Relaxed structures from a DFT study of Ru on Dy's site in Dy2O3 (Ia-3)

They can include metastable forms and reference structures, such as a clean host or a free molecule. Learned potentials proposed many of the starting structures, and made any amorphous part.

A periodic cell (Dy63O96Ru, atomic moments summing to 1 μB), relaxed in r2SCAN:
160
Lattice="-10.5989 -10.5989 0 -10.5989 0 -10.5989 0 -10.5989 -10.5989" pbc="T T T"
O -12.001 -11.901 -20.266
O -14.84 -14.385 -19.836
O -17.275 -16.948 -19.703
Dy -13.582 -15.882 -18.553
Dy -12.858 -10.6 -18.587
Dy -15.895 -13.242 -18.209
Dy -10.583 -7.968 -18.229
O -17.268 -14.848 -17.392
O -14.515 -11.639 -17.408
O -9.222 -9.554 -17.382
O -16.946 -19.702 -17.279
O -14.845 -17.388 -17.273
O -11.635 -12.093 -17.306
O -12.092 -9.229 -16.964
O -19.697 -17.272 -16.943
O -14.401 -14.522 -16.948
Dy -13.244 -18.207 -15.898
Dy -15.896 -15.897 -15.899
Dy -18.55 -13.586 -15.89
Dy -13.245 -12.901 -15.916
Dy -10.597 -10.598 -15.902
Dy -7.944 -8.288 -15.895
O -12.1 -14.529 -14.856
O -9.106 -11.971 -14.852
O -14.402 -9.228 -14.853
O -14.384 -19.835 -14.842
O -17.385 -17.272 -14.849
O -11.638 -17.413 -14.512
O -16.944 -14.403 -14.526
O -14.851 -12.101 -14.532
O -9.553 -9.104 -14.525
O -11.644 -6.8 -14.529
O -14.521 -16.946 -14.405
O -9.229 -14.857 -14.399
O -19.831 -14.845 -14.391
O -11.973 -11.644 -14.414
O -6.666 -9.553 -14.398
Dy -15.883 -18.552 -13.584
Dy -10.603 -13.25 -13.595
Dy -13.593 -10.602 -13.251
Dy -12.909 -5.303 -13.254
Dy -18.205 -15.897 -13.248
Dy -12.902 -15.911 -13.249
Dy -8.293 -10.598 -13.247
Dy -2.969 -10.622 -13.227
Dy -10.621 -18.593 -12.854
Dy -5.306 -13.253 -12.907
Dy -15.903 -13.249 -12.907
Dy -10.598 -7.949 -12.904
O -9.231 -16.993 -12.094
O -14.526 -14.857 -12.099
O -17.282 -11.636 -12.101
O -6.675 -11.643 -12.094
O -11.971 -9.556 -12.097
O -9.227 -6.341 -12.091
O -11.916 -20.262 -11.989
O -11.641 -14.414 -11.974
O -9.559 -12.096 -11.972
O -14.851 -9.107 -11.969
O -4.219 -9.109 -11.97
O -6.341 -6.799 -11.969
O -11.65 -3.818 -11.976
O -20.203 -12.054 -11.949
O -12.098 -17.299 -11.64
O -17.403 -14.517 -11.646
O -6.802 -14.532 -11.644
O -14.406 -11.975 -11.644
O -3.819 -11.975 -11.643
O -9.101 -9.225 -11.64
O -12.091 -6.671 -11.641
Dy -7.969 -18.232 -10.575
Dy -10.599 -15.906 -10.598
Dy -13.248 -13.596 -10.602
Dy -18.58 -12.866 -10.626
Dy -7.952 -12.905 -10.598
Dy -15.898 -10.602 -10.598
Dy -10.599 -10.598 -10.598
Dy -5.3 -10.595 -10.599
Dy -13.246 -8.292 -10.599
Dy -2.618 -8.332 -10.572
Dy -7.949 -7.601 -10.596
Dy -10.598 -5.292 -10.599
Dy -5.299 -5.299 -10.598
Dy -13.229 -2.965 -10.623
O -9.106 -14.526 -9.557
O -12.097 -11.972 -9.557
O -17.379 -9.223 -9.554
O -6.792 -9.222 -9.553
O -14.396 -6.664 -9.554
O -3.794 -6.68 -9.551
O -9.1 -3.898 -9.557
O -9.548 -17.38 -9.221
O -14.856 -14.398 -9.228
O -16.978 -12.088 -9.227
O -6.347 -12.091 -9.228
O -11.639 -9.101 -9.225
O -0.992 -9.146 -9.249
O -9.556 -6.783 -9.223
O -9.282 -0.935 -9.209
O -11.97 -14.856 -9.106
O -9.226 -11.641 -9.1
O -14.523 -9.554 -9.104
O -3.915 -9.561 -9.097
O -6.671 -6.34 -9.098
O -11.966 -4.205 -9.104
Dy -10.6 -13.248 -8.293
Dy -15.891 -7.944 -8.291
Dy -5.294 -7.949 -8.29
Dy -10.577 -2.605 -8.344
Dy -18.229 -10.575 -7.97
Dy -8.288 -15.894 -7.944
Dy -12.905 -10.599 -7.95
Dy -7.604 -10.595 -7.946
Dy -8.296 -5.286 -7.949
Dy -2.992 -5.301 -7.949
Dy -10.595 -7.947 -7.602
Dy -5.314 -2.645 -7.612
O -14.532 -11.644 -6.799
O -9.225 -9.553 -6.784
O -1.366 -6.353 -6.808
O -11.968 -6.34 -6.798
O -6.676 -4.251 -6.792
O -9.553 -14.398 -6.669
O -11.644 -12.094 -6.673
O -6.347 -9.097 -6.665
O -4.254 -6.795 -6.671
O -9.559 -3.784 -6.685
O -6.814 -1.362 -6.355
O -6.796 -11.969 -6.344
O -12.092 -9.226 -6.346
O -9.098 -6.667 -6.341
O -3.812 -3.926 -6.348
Dy -13.254 -12.909 -5.302
Dy -10.6 -10.6 -5.296
Dy -5.3 -10.599 -5.298
Dy -7.953 -8.297 -5.281
Dy -2.647 -7.612 -5.308
Dy -10.598 -5.298 -5.299
Dy -5.302 -5.3 -5.298
Dy 0 -5.3 -5.3
Dy -7.953 -2.99 -5.3
Dy -5.299 0.001 -5.299
O -1.5 -3.926 -4.256
O -9.105 -11.968 -4.234
O -6.796 -6.675 -4.249
O -9.563 -9.105 -3.891
O -6.352 -3.809 -3.924
O -4.252 -1.494 -3.919
O -11.976 -11.644 -3.816
O -6.684 -9.558 -3.788
O -3.93 -6.35 -3.806
Dy -10.614 -13.231 -2.97
Dy -5.303 -7.955 -2.988
Dy -8.34 -10.598 -2.61
Dy -7.616 -5.315 -2.645
O -3.922 -4.249 -1.495
O -6.357 -6.812 -1.362
O -9.197 -9.297 -0.93
Dy -5.3 -5.298 0
Ru 0 0 0

A periodic cell (Dy63O96Ru, charge +2, atomic moments summing to 2.9 μB), relaxed in r2SCAN:
160
Lattice="-10.5989 -10.5989 0 -10.5989 0 -10.5989 0 -10.5989 -10.5989" pbc="T T T"
O -11.926 -11.856 -20.375
O -14.842 -14.385 -19.838
O -17.286 -16.95 -19.707
Dy -12.878 -10.623 -18.552
Dy -13.586 -15.884 -18.547
Dy -15.905 -13.248 -18.209
Dy -10.55 -7.944 -18.203
O -17.277 -14.848 -17.39
O -14.508 -11.636 -17.417
O -9.223 -9.563 -17.385
O -16.95 -19.707 -17.286
O -14.848 -17.39 -17.277
O -11.647 -12.097 -17.33
O -14.41 -14.523 -16.951
O -12.102 -9.23 -17.027
O -19.707 -17.286 -16.95
Dy -13.249 -18.209 -15.904
Dy -15.9 -15.9 -15.9
Dy -18.547 -13.586 -15.884
Dy -13.252 -12.914 -15.906
Dy -10.597 -10.602 -15.893
Dy -7.94 -8.293 -15.881
O -12.104 -14.536 -14.856
O -9.115 -11.97 -14.86
O -14.398 -9.231 -14.859
O -14.385 -19.838 -14.842
O -17.39 -17.277 -14.848
O -11.636 -17.417 -14.508
O -16.95 -14.41 -14.523
O -14.856 -12.104 -14.537
O -9.562 -9.108 -14.532
O -11.644 -6.8 -14.533
O -14.523 -16.951 -14.41
O -9.231 -14.859 -14.397
O -19.838 -14.842 -14.385
O -11.975 -11.647 -14.425
O -6.664 -9.553 -14.398
Dy -15.884 -18.547 -13.586
Dy -10.604 -13.252 -13.591
Dy -12.914 -15.905 -13.252
Dy -13.591 -10.604 -13.252
Dy -2.995 -10.648 -13.253
Dy -12.905 -5.316 -13.257
Dy -18.209 -15.904 -13.249
Dy -8.294 -10.601 -13.246
Dy -10.623 -18.552 -12.878
Dy -15.905 -13.252 -12.914
Dy -5.316 -13.257 -12.905
Dy -10.597 -7.952 -12.903
O -9.23 -17.028 -12.102
O -14.537 -14.856 -12.104
O -17.33 -11.647 -12.097
O -6.666 -11.635 -12.09
O -11.973 -9.555 -12.098
O -9.228 -6.338 -12.082
O -11.647 -14.425 -11.976
O -9.555 -12.098 -11.973
O -14.86 -9.115 -11.97
O -4.17 -9.095 -11.967
O -6.339 -6.8 -11.967
O -11.634 -3.813 -11.975
O -11.856 -20.374 -11.925
O -20.375 -11.925 -11.856
O -12.097 -17.33 -11.647
O -17.417 -14.508 -11.635
O -6.8 -14.533 -11.644
O -14.425 -11.976 -11.648
O -3.813 -11.975 -11.634
O -9.099 -9.224 -11.643
O -12.089 -6.666 -11.636
Dy -7.945 -18.203 -10.55
Dy -10.602 -15.892 -10.597
Dy -13.252 -13.591 -10.603
Dy -18.552 -12.878 -10.623
Dy -7.952 -12.903 -10.597
Dy -15.892 -10.597 -10.602
Dy -10.599 -10.599 -10.599
Dy -5.305 -10.6 -10.595
Dy -13.246 -8.294 -10.601
Dy -2.646 -8.32 -10.575
Dy -7.946 -7.606 -10.595
Dy -10.595 -5.305 -10.6
Dy -5.299 -5.299 -10.599
Dy -13.253 -2.995 -10.648
O -9.108 -14.532 -9.562
O -12.098 -11.973 -9.555
O -17.385 -9.223 -9.563
O -6.773 -9.222 -9.55
O -14.398 -6.664 -9.553
O -3.781 -6.689 -9.562
O -9.101 -3.868 -9.551
O -0.823 -9.272 -9.342
O -9.341 -0.824 -9.273
O -9.563 -17.385 -9.223
O -14.859 -14.398 -9.231
O -17.027 -12.103 -9.23
O -6.338 -12.082 -9.228
O -11.643 -9.099 -9.224
O -9.55 -6.773 -9.222
O -11.97 -14.86 -9.115
O -9.224 -11.643 -9.1
O -14.532 -9.562 -9.108
O -3.868 -9.551 -9.101
O -6.661 -6.342 -9.093
O -11.967 -4.17 -9.095
Dy -10.6 -13.246 -8.294
Dy -15.881 -7.94 -8.293
Dy -5.292 -7.945 -8.284
Dy -10.574 -2.646 -8.319
Dy -12.903 -10.597 -7.952
Dy -8.293 -15.881 -7.941
Dy -7.606 -10.594 -7.946
Dy -18.203 -10.55 -7.945
Dy -8.283 -5.292 -7.946
Dy -2.989 -5.293 -7.949
Dy -10.594 -7.946 -7.606
Dy -5.314 -2.65 -7.612
O -14.533 -11.644 -6.8
O -9.222 -9.55 -6.773
O -1.359 -6.356 -6.813
O -11.966 -6.339 -6.8
O -6.675 -4.247 -6.788
O -9.553 -14.398 -6.664
O -11.635 -12.089 -6.666
O -6.342 -9.094 -6.661
O -4.247 -6.788 -6.675
O -9.562 -3.78 -6.689
O -6.812 -1.36 -6.356
O -6.8 -11.967 -6.339
O -12.082 -9.228 -6.338
O -9.094 -6.661 -6.342
O -3.807 -3.921 -6.35
Dy -13.257 -12.905 -5.317
Dy -10.6 -10.595 -5.305
Dy -5.299 -10.599 -5.299
Dy -7.945 -8.284 -5.292
Dy -2.65 -7.612 -5.314
Dy -10.599 -5.299 -5.299
Dy -5.298 -5.298 -5.298
Dy 0 -5.299 -5.299
Dy -7.949 -2.989 -5.293
Dy -5.299 0 -5.299
O -9.095 -11.967 -4.17
O -6.788 -6.675 -4.247
O -1.49 -3.912 -4.248
O -9.551 -9.101 -3.867
O -6.349 -3.808 -3.921
O -4.248 -1.49 -3.912
O -11.975 -11.634 -3.813
O -6.689 -9.562 -3.78
O -3.921 -6.35 -3.808
Dy -10.648 -13.253 -2.995
Dy -5.293 -7.949 -2.989
Dy -7.612 -5.314 -2.651
Dy -8.32 -10.575 -2.646
O -3.912 -4.248 -1.491
O -6.356 -6.813 -1.359
O -9.272 -9.342 -0.823
Dy -5.299 -5.299 0
Ru 0 0 0

A periodic cell (Dy63O96Ru, charge +4, atomic moments summing to 1.1 μB), relaxed in r2SCAN with forces of up to 0.12 eV/Å left:
160
Lattice="-10.5989 -10.5989 0 -10.5989 0 -10.5989 0 -10.5989 -10.5989" pbc="T T T"
O -11.917 -11.844 -20.398
O -14.843 -14.387 -19.838
O -17.286 -16.952 -19.708
Dy -13.586 -15.887 -18.546
Dy -12.893 -10.628 -18.536
Dy -15.908 -13.251 -18.21
Dy -10.541 -7.932 -18.197
O -17.276 -14.849 -17.386
O -14.508 -11.635 -17.414
O -9.225 -9.573 -17.397
O -16.951 -19.709 -17.286
O -14.847 -17.393 -17.274
O -11.652 -12.099 -17.336
O -14.411 -14.524 -16.951
O -12.104 -9.229 -17.041
O -19.708 -17.29 -16.949
Dy -13.248 -18.212 -15.905
Dy -15.9 -15.9 -15.898
Dy -18.545 -13.583 -15.882
Dy -13.256 -12.92 -15.902
Dy -10.6 -10.605 -15.89
Dy -7.937 -8.292 -15.877
O -12.108 -14.541 -14.852
O -9.117 -11.969 -14.861
O -14.398 -9.23 -14.858
O -14.387 -19.839 -14.84
O -17.392 -17.28 -14.844
O -11.63 -17.417 -14.505
O -16.953 -14.415 -14.518
O -14.856 -12.105 -14.537
O -9.563 -9.109 -14.538
O -11.646 -6.799 -14.535
O -14.522 -16.953 -14.407
O -9.231 -14.856 -14.4
O -19.84 -14.844 -14.384
O -11.976 -11.653 -14.427
O -6.663 -9.552 -14.397
Dy -15.883 -18.547 -13.581
Dy -10.602 -13.254 -13.587
Dy -3.011 -10.66 -13.26
Dy -13.589 -10.602 -13.254
Dy -12.909 -5.319 -13.259
Dy -18.214 -15.908 -13.25
Dy -12.915 -15.909 -13.249
Dy -8.292 -10.601 -13.246
Dy -10.609 -18.532 -12.89
Dy -15.902 -13.251 -12.92
Dy -5.321 -13.259 -12.905
Dy -10.598 -7.952 -12.906
O -9.227 -17.031 -12.107
O -14.539 -14.859 -12.105
O -17.34 -11.654 -12.099
O -6.664 -11.631 -12.087
O -11.973 -9.555 -12.099
O -9.229 -6.339 -12.08
O -11.652 -14.431 -11.975
O -9.555 -12.099 -11.973
O -14.861 -9.118 -11.969
O -4.148 -9.089 -11.964
O -6.339 -6.797 -11.964
O -11.632 -3.814 -11.975
O -11.824 -20.44 -11.907
O -20.421 -11.899 -11.84
O -14.427 -11.978 -11.651
O -12.089 -17.351 -11.647
O -17.421 -14.502 -11.623
O -6.8 -14.531 -11.645
O -3.814 -11.976 -11.631
O -9.099 -9.225 -11.645
O -12.091 -6.666 -11.638
Dy -13.258 -2.999 -10.653
Dy -10.599 -15.89 -10.593
Dy -5.3 -15.897 -10.598
Dy -13.25 -13.588 -10.602
Dy -18.545 -12.887 -10.632
Dy -7.952 -12.904 -10.597
Dy -15.892 -10.596 -10.608
Dy -10.599 -10.598 -10.598
Dy -5.306 -10.602 -10.59
Dy -13.246 -8.294 -10.601
Dy -2.653 -8.311 -10.565
Dy -7.947 -7.609 -10.595
Dy -10.599 -5.308 -10.605
Dy -5.3 -5.299 -10.598
Dy -7.94 -18.199 -10.545
O -9.107 -14.531 -9.56
O -12.099 -11.973 -9.552
O -17.384 -9.222 -9.566
O -14.398 -6.666 -9.552
O -3.777 -6.696 -9.574
O -9.108 -3.847 -9.551
O -6.771 -9.22 -9.547
O -0.776 -9.299 -9.358
O -9.374 -0.757 -9.29
O -9.565 -17.384 -9.222
O -14.859 -14.4 -9.233
O -17.05 -12.109 -9.234
O -6.337 -12.08 -9.228
O -11.643 -9.098 -9.224
O -9.546 -6.767 -9.222
O -11.968 -14.859 -9.117
O -9.225 -11.643 -9.097
O -14.534 -9.567 -9.11
O -3.858 -9.544 -9.099
O -6.659 -6.34 -9.092
O -11.971 -4.167 -9.091
Dy -10.599 -13.246 -8.291
Dy -15.877 -7.939 -8.293
Dy -5.295 -7.947 -8.278
Dy -10.589 -2.666 -8.307
Dy -12.906 -10.597 -7.951
Dy -8.289 -15.878 -7.938
Dy -7.608 -10.596 -7.943
Dy -18.186 -10.538 -7.938
Dy -8.283 -5.289 -7.948
Dy -2.983 -5.29 -7.947
Dy -10.596 -7.943 -7.61
Dy -5.315 -2.65 -7.615
O -14.535 -11.645 -6.8
O -9.222 -9.544 -6.771
O -1.358 -6.353 -6.813
O -11.966 -6.341 -6.797
O -6.676 -4.245 -6.79
O -9.551 -14.398 -6.663
O -11.635 -12.089 -6.66
O -6.343 -9.092 -6.661
O -4.245 -6.783 -6.68
O -9.567 -3.781 -6.692
O -3.806 -3.917 -6.354
O -6.811 -1.359 -6.356
O -6.8 -11.966 -6.339
O -12.08 -9.229 -6.337
O -9.09 -6.656 -6.345
Dy -13.261 -12.906 -5.32
Dy -10.597 -10.593 -5.308
Dy -5.299 -10.598 -5.299
Dy -7.942 -8.277 -5.296
Dy -2.652 -7.614 -5.315
Dy -10.599 -5.298 -5.299
Dy -5.298 -5.298 -5.299
Dy 0 -5.298 -5.299
Dy -7.949 -2.986 -5.292
Dy -5.3 0 -5.298
O -9.093 -11.968 -4.157
O -6.787 -6.673 -4.247
O -1.49 -3.907 -4.248
O -9.546 -9.099 -3.862
O -6.351 -3.805 -3.923
O -4.247 -1.489 -3.911
O -11.972 -11.625 -3.8
O -6.69 -9.561 -3.784
O -3.921 -6.348 -3.812
Dy -10.656 -13.265 -3.001
Dy -5.29 -7.946 -2.987
Dy -8.304 -10.569 -2.662
Dy -7.612 -5.31 -2.651
O -3.913 -4.246 -1.489
O -6.355 -6.81 -1.36
O -9.28 -9.354 -0.8
Ru 0 0 0

A periodic cell (Dy63O96Ru, charge -4, atomic moments summing to 1 μB), relaxed in r2SCAN:
160
Lattice="-10.5989 -10.5989 0 -10.5989 0 -10.5989 0 -10.5989 -10.5989" pbc="T T T"
O -12.346 -12.144 -19.916
O -14.872 -14.415 -19.824
O -17.232 -16.891 -19.647
Dy -12.907 -10.565 -18.587
Dy -13.58 -15.884 -18.548
Dy -10.496 -8.073 -18.335
Dy -15.865 -13.225 -18.202
O -17.237 -14.824 -17.37
O -14.531 -11.618 -17.359
O -16.91 -19.635 -17.263
O -9.165 -9.562 -17.265
O -14.805 -17.345 -17.224
O -11.624 -12.095 -17.195
O -19.654 -17.258 -16.944
O -14.376 -14.497 -16.937
O -12.031 -9.24 -16.875
Dy -13.228 -18.19 -15.86
Dy -15.877 -15.869 -15.877
Dy -10.583 -15.89 -15.884
Dy -18.551 -13.585 -15.901
Dy -13.232 -12.873 -15.887
Dy -15.902 -10.594 -15.883
Dy -10.566 -10.597 -15.9
Dy -7.937 -8.276 -15.891
O -14.424 -19.807 -14.879
O -14.401 -9.226 -14.866
O -17.374 -17.229 -14.835
O -12.083 -14.509 -14.844
O -9.074 -11.982 -14.815
O -11.628 -17.354 -14.515
O -16.933 -14.369 -14.516
O -14.839 -12.078 -14.514
O -9.529 -9.095 -14.485
O -11.636 -6.812 -14.536
O -14.511 -16.924 -14.371
O -19.819 -14.89 -14.448
O -9.22 -14.852 -14.395
O -11.952 -11.639 -14.361
O -6.67 -9.548 -14.398
Dy -15.904 -18.541 -13.592
Dy -10.584 -13.241 -13.584
Dy -13.575 -10.585 -13.25
Dy -3.002 -10.58 -13.262
Dy -12.921 -5.311 -13.274
Dy -12.883 -15.88 -13.223
Dy -18.199 -15.846 -13.23
Dy -8.281 -10.594 -13.246
Dy -10.592 -18.558 -12.894
Dy -5.304 -13.26 -12.931
Dy -15.88 -13.233 -12.885
Dy -10.585 -7.942 -12.91
O -12.155 -19.905 -12.343
O -19.914 -12.419 -12.184
O -17.155 -11.611 -12.151
O -9.228 -16.865 -12.051
O -14.503 -14.849 -12.07
O -6.681 -11.665 -12.108
O -11.945 -9.549 -12.092
O -9.211 -6.346 -12.113
O -11.64 -14.353 -11.961
O -9.549 -12.085 -11.958
O -14.797 -9.073 -11.993
O -4.365 -9.139 -11.985
O -6.347 -6.773 -11.97
O -11.675 -3.822 -12.011
O -3.826 -11.989 -11.673
O -12.087 -6.674 -11.673
O -12.092 -17.192 -11.604
O -17.358 -14.503 -11.629
O -6.801 -14.522 -11.64
O -14.34 -11.957 -11.648
O -9.091 -9.222 -11.633
Dy -15.905 -15.875 -10.588
Dy -10.585 -15.874 -10.586
Dy -13.245 -13.577 -10.583
Dy -7.943 -12.901 -10.596
Dy -15.888 -10.569 -10.61
Dy -10.585 -10.589 -10.596
Dy -5.299 -10.613 -10.608
Dy -13.222 -8.282 -10.603
Dy -2.635 -8.295 -10.649
Dy -7.946 -7.594 -10.602
Dy -10.588 -5.268 -10.63
Dy -13.255 -2.99 -10.599
Dy -8 -18.26 -10.481
Dy -18.589 -12.827 -10.545
Ru -19.992 -10.255 -10.208
O -12.077 -11.953 -9.553
O -6.828 -9.23 -9.561
O -17.116 -9.072 -9.593
O -14.365 -6.657 -9.557
O -3.84 -6.669 -9.572
O -9.12 -3.958 -9.561
O -9.092 -14.472 -9.535
O -9.556 -17.253 -9.184
O -14.849 -14.398 -9.221
O -6.357 -12.106 -9.218
O -16.851 -12.031 -9.22
O -11.604 -9.093 -9.23
O -9.561 -6.802 -9.239
O -11.984 -4.356 -9.157
O -11.975 -14.814 -9.079
O -9.223 -11.623 -9.099
O -4.013 -9.593 -9.111
O -14.437 -9.532 -9.102
O -1.341 -8.883 -9.082
O -6.688 -6.344 -9.104
O -9.203 -1.237 -8.838
Dy -10.594 -13.233 -8.284
Dy -5.302 -7.96 -8.315
Dy -15.826 -7.918 -8.274
Dy -10.685 -2.647 -8.277
Dy -18.247 -10.449 -8.1
Dy -8.316 -5.285 -7.962
Dy -2.98 -5.331 -7.964
Dy -8.274 -15.87 -7.938
Dy -12.887 -10.587 -7.948
Dy -7.604 -10.594 -7.943
Dy -10.592 -7.936 -7.602
Dy -5.319 -2.614 -7.61
O -14.512 -11.633 -6.808
O -9.235 -9.556 -6.81
O -1.362 -6.353 -6.816
O -11.957 -6.331 -6.783
O -6.683 -4.26 -6.816
O -9.551 -14.39 -6.676
O -11.652 -12.097 -6.674
O -6.351 -9.102 -6.675
O -4.255 -6.816 -6.691
O -9.568 -3.825 -6.66
O -12.104 -9.202 -6.354
O -3.816 -3.945 -6.36
O -6.788 -11.966 -6.348
O -9.101 -6.679 -6.344
O -6.772 -1.384 -6.316
Dy -10.598 -15.94 -5.347
Dy -13.264 -12.919 -5.313
Dy -15.925 -10.594 -5.336
Dy -10.615 -10.591 -5.279
Dy -7.964 -8.318 -5.279
Dy -2.612 -7.626 -5.338
Dy -5.309 -5.316 -5.32
Dy -7.946 -2.979 -5.325
O -9.137 -11.973 -4.354
O -6.81 -6.684 -4.262
O -1.528 -3.975 -4.307
O -9.589 -9.103 -3.966
O -4.286 -1.517 -3.968
O -6.347 -3.824 -3.945
O -12 -11.665 -3.827
O -6.683 -9.563 -3.81
O -3.937 -6.359 -3.832
Dy -10.599 -13.277 -3.031
Dy -5.315 -7.956 -2.99
Dy -8.308 -10.681 -2.579
Dy -7.608 -5.322 -2.623
O -3.959 -4.283 -1.534
O -6.319 -6.787 -1.382
O -8.948 -9.08 -1.251
Dy -5.312 -5.319 -0.006

A periodic cell (Dy31O48Ru, charge +5), relaxed in HSE06:
80
Lattice="0 0 -10.5989 0 10.5989 0 10.5989 0 0" pbc="T T T"
Dy 7.888 2.333 -10.575
Dy 10.589 5.301 -10.597
Dy 2.685 3.028 -10.528
O 9.323 9.427 -9.924
O 3.81 1.374 -9.571
O 6.814 3.917 -9.57
O 1.48 6.75 -9.552
O 9.917 1.267 -9.426
O 1.164 9.921 -9.332
O 1.017 3.82 -9.225
O 6.333 6.816 -9.245
O 4.134 9.103 -9.231
O 6.739 1.049 -9.11
O 3.909 4.251 -9.098
O 9.223 6.458 -9.099
Dy 5.316 2.674 -8.27
Dy 0.015 7.899 -8.268
Dy 3.016 0.072 -7.903
Dy 2.318 5.328 -7.927
Dy 7.607 5.331 -7.936
Dy 8.259 10.577 -7.897
Dy 0.06 2.697 -7.571
Dy 5.258 7.937 -7.616
O 1.363 1.029 -6.78
O 9.236 4.258 -6.812
O 3.901 6.358 -6.78
O 6.673 9.572 -6.824
O 4.24 1.502 -6.678
O 6.347 3.819 -6.686
O 1.019 6.827 -6.682
O 9.542 9.111 -6.748
O 9.09 1.368 -6.456
O 6.772 6.689 -6.356
O 1.491 3.921 -6.349
O 3.774 9.248 -6.343
Dy 5.288 0 -5.297
Dy 10.589 0.002 -5.299
Dy 2.662 2.329 -5.272
Dy 7.927 2.983 -5.328
Dy 5.29 5.302 -5.299
Dy 10.589 5.302 -5.298
Dy 2.654 7.62 -5.267
Dy 7.917 8.272 -5.325
O 6.803 1.354 -4.255
O 3.809 3.913 -4.242
O 9.087 6.681 -4.248
O 1.487 9.235 -4.143
O 9.561 3.776 -3.915
O 4.233 6.782 -3.911
O 6.341 9.099 -3.918
O 3.906 1.032 -3.773
O 1.037 1.491 -3.85
O 6.677 4.244 -3.817
O 1.343 6.345 -3.784
O 9.216 9.574 -3.819
Dy 5.32 2.665 -2.98
Dy 10.518 7.906 -3.026
Dy 2.32 0.025 -2.701
Dy 2.972 5.271 -2.662
Dy 8.261 5.274 -2.671
Dy 7.562 10.53 -2.694
Dy 10.566 2.703 -2.329
Dy 5.261 7.929 -2.327
O 1.357 4.145 -1.497
O 6.669 6.352 -1.501
O 3.841 9.555 -1.488
O 6.446 1.5 -1.365
O 4.246 3.787 -1.351
O 9.563 6.781 -1.372
O 9.418 0.678 -1.267
O 0.669 9.333 -1.173
O 9.101 3.852 -1.046
O 3.763 6.685 -1.028
O 6.771 9.227 -1.026
O 1.259 1.173 -0.678
Dy 7.895 7.572 -0.07
Dy 5.289 0.001 0
Ru 10.59 0.001 0
Dy 5.29 5.303 0
Dy 2.692 8.271 -0.023

A periodic cell (Dy31O48Ru, charge +4, net moment 1 μB), relaxed in HSE06:
80
Lattice="0 0 -10.5989 0 10.5989 0 10.5989 0 0" pbc="T T T"
Dy 7.918 2.302 -10.573
Dy 2.676 3.015 -10.528
O 9.322 9.41 -9.894
O 3.828 1.377 -9.574
O 6.828 3.912 -9.572
O 1.494 6.744 -9.563
O 9.886 1.277 -9.41
O 6.348 6.818 -9.251
O 1.187 9.89 -9.326
O 1.028 3.831 -9.223
O 4.146 9.101 -9.235
O 6.741 1.039 -9.106
O 3.92 4.25 -9.1
O 9.231 6.45 -9.104
Dy 5.324 2.667 -8.279
Dy 0.025 7.918 -8.299
Dy 3.015 0.074 -7.923
Dy 2.321 5.326 -7.934
Dy 7.615 5.326 -7.942
Dy 8.296 10.573 -7.921
Dy 0.072 2.677 -7.586
Dy 5.271 7.94 -7.62
O 1.377 1.028 -6.771
O 9.247 4.25 -6.82
O 3.912 6.357 -6.785
O 6.685 9.569 -6.833
O 4.249 1.502 -6.679
O 6.356 3.815 -6.688
O 1.027 6.83 -6.69
O 9.558 9.103 -6.747
O 9.1 1.366 -6.452
O 1.501 3.922 -6.351
O 6.782 6.685 -6.36
O 3.78 9.248 -6.351
Dy 5.299 0 -5.303
Dy 10.598 -0.001 -5.302
Dy 2.666 2.322 -5.276
Dy 7.939 2.982 -5.33
Dy 5.298 5.299 -5.302
Dy 10.598 5.299 -5.302
Dy 2.657 7.616 -5.275
Dy 7.931 8.277 -5.328
O 6.817 1.35 -4.252
O 9.095 6.676 -4.253
O 3.815 3.913 -4.244
O 1.497 9.232 -4.151
O 1.038 1.494 -3.857
O 9.569 3.768 -3.914
O 4.24 6.783 -3.916
O 6.347 9.097 -3.925
O 3.911 1.029 -3.772
O 6.684 4.24 -3.818
O 1.349 6.349 -3.784
O 9.219 9.57 -3.833
Dy 5.324 2.658 -2.984
Dy 10.524 7.921 -3.018
Dy 2.301 0.026 -2.683
Dy 2.981 5.272 -2.662
Dy 8.276 5.273 -2.67
Dy 7.582 10.524 -2.68
Dy 10.572 2.68 -2.305
Dy 5.273 7.931 -2.324
O 1.365 4.148 -1.5
O 6.676 6.348 -1.505
O 3.854 9.559 -1.498
O 6.45 1.498 -1.369
O 4.249 3.782 -1.352
O 9.569 6.768 -1.381
O 9.41 0.708 -1.278
O 0.71 9.322 -1.193
O 9.102 3.854 -1.042
O 3.768 6.686 -1.032
O 6.769 9.221 -1.03
O 1.274 1.187 -0.709
Dy 7.92 7.582 -0.076
Dy 5.298 0 -0.003
Ru 10.597 -0.001 -0.002
Dy 5.298 5.3 -0.002
Dy 10.597 5.299 -0.002
Dy 2.678 8.296 -0.03
